First-principles data

Compound; Space group; Case; Functional; Remark; Result; lab value
monoclinic CoSc5Se5; C2/m, monoclinic; -; PBEsol; -; atomic volume 20.8 Å^3/atom; -
tetragonal BaMg2Bi2; I4/mmm, tetragonal; -; r2SCAN+rVV10; -; K_0 36 GPa; -
orthorhombic YInS3; Pnma, orthorhombic; (101) facet; r²SCAN; -; surface energy 0.64 J m-2; -
Sc4Zr9S24; C2/m; (001) surface; r2SCAN+rVV10; -; surface energy 0.29 J m-2; -
ThB2; P6/mmm; -; r²SCAN; -; "density ρ 10.32 g cm⁻³; energy relative to competing phases 60 meV per atom; crystal binding energy relative to isolated atoms 6.59 eV/atom; DOS(E_F) 0.24 per eV per atom"; -
NaMg2Al2SbTe4; Cm; -; r2SCAN+rVV10; -; net magnetic moment μ 0.00 μB/atom; -
tetragonal KGaTe2; I4/mcm, tetragonal; -; r²SCAN; -; "shear modulus 13 GPa; elastic modulus 32 GPa"; -
PdHf8Sb4Te8; R-3m; -; r²SCAN; -; "density ρ 8.85 g cm⁻³; energy relative to competing phases 124 meV per atom; crystal binding energy relative to isolated atoms 4.70 eV/atom; DOS(E_F) 0.36 per eV per atom"; -
hexagonal Sc3Co11B4; P6/mmm, hexagonal; -; r²SCAN; -; "density ρ 6.86 g cm⁻³; energy relative to competing phases 51 meV per atom; crystal binding energy relative to isolated atoms 5.24 eV/atom; DOS(E_F) 0.57 per eV per atom"; -
rhombohedral Na2Sn(SH)6; R-3, rhombohedral; -; r2SCAN+rVV10; -; "density ρ 2.28 g cm⁻³; energy relative to competing phases 24 meV per atom; crystal binding energy relative to isolated atoms 3.05 eV/atom"; -
cubic Bi2Ru2O7; Fd-3m, cubic; v_O (q = 0), O-rich regime; r²SCAN; -; formation energy 1.59 eV; -
Cu2Te3I2; R-3m; (0001) surface; r2SCAN+rVV10; -; IP 5.39 eV; -
tetragonal CdBeF4; I4_1/amd, tetragonal; -; r²SCAN; -; "density ρ 4.64 g cm⁻³; energy relative to competing phases -3 meV per atom; crystal binding energy relative to isolated atoms 4.37 eV/atom"; -
orthorhombic GdLuAl2O6; Pmn2_1, orthorhombic; -; HSE06; -; theoretical bandgap 7.41 eV; -
cubic Mn3Al; Fm-3m, cubic; -; r²SCAN; -; "shear modulus 43 GPa; elastic modulus 112 GPa"; -
monoclinic RbGaSe2; C2/c, monoclinic; -; r2SCAN+rVV10; -; "shear modulus 8 GPa; elastic modulus 21 GPa"; -
HfTi3N4; Pm-3m; -; r²SCAN; -; ΔE_f -1.90 eV/atom; -
rhombohedral Pt3Te8; R-3, rhombohedral; (02-21) facet; r2SCAN+rVV10; -; surface energy 0.52 J m-2; -
Ca2MgPd13Si2; R3m; -; r²SCAN; -; atomic volume 16.6 Å^3/atom; -
tetragonal Sr2[B(OH)4](PO4); I-4, tetragonal; -; r²SCAN; -; ΔE_f -2.33 eV/atom; -
hexagonal HfZr2WC4; P6_3/mmc, hexagonal; (10-10) facet; r²SCAN; -; surface energy 2.49 J m-2; -
B3 MgSe; -; -; r2SCAN+rVV10; -; "density ρ 3.29 g cm⁻³; crystal binding energy relative to isolated atoms 3.71 eV/atom"; "MgSe (halite type, Fm-3m): density = 4.27 g/cm³; MgSe (phase not stated): cohesive energy = 662 kJ/mol (heats of formation)"
rhombohedral Gd3O(CO3)3(OH); R32, rhombohedral; -; PBEsol ΔSCF, scaled to measurement; in a strongly distorted host; est. first 4f-to-5d transition energy of Ce(III) in absorption 3.50 eV; -
tetragonal TaPd2; I4/mmm, tetragonal; (110) facet; r²SCAN; -; E_vac − E_F 4.81 eV; -
ZrIr2Zn; P4/mmm; -; r²SCAN; -; K_0 219 GPa; -
orthorhombic Ba16Cu7ThHfTe7O48; Amm2, orthorhombic; -; r2SCAN+U; -; "density ρ 6.97 g cm⁻³; energy relative to competing phases 31 meV per atom"; -
hexagonal ScZrNi6; P-6m2, hexagonal; (10-10) facet; r²SCAN; -; surface energy 2.14 J m-2; -
tetragonal CuAlSi2P4; I-4, tetragonal; -; r2SCAN+rVV10; -; K_0 105 GPa; -
monoclinic V2O5; P2_1/c, monoclinic; -; r2SCAN+U; -; theoretical minimum direct band gap 2.19 eV; V2O5 (Pmmn): smallest direct gap = 2.3 eV (powder, diffuse reflectance)
Ba4Sr2Ti2V3O16; I4/mmm; -; r²SCAN; -; K_0 164 GPa; -
La4Au3Ge; Pmm2; -; r²SCAN; -; ΔE_f -0.89 eV/atom; -
Be4TeSe3; Pmm2; interstitial H; the study of a defect (r2SCAN+rVV10, against HSE06's band edges); -; defect formation enthalpy at mid-gap E_F under the growth conditions most favourable to the defect 2.03 eV; -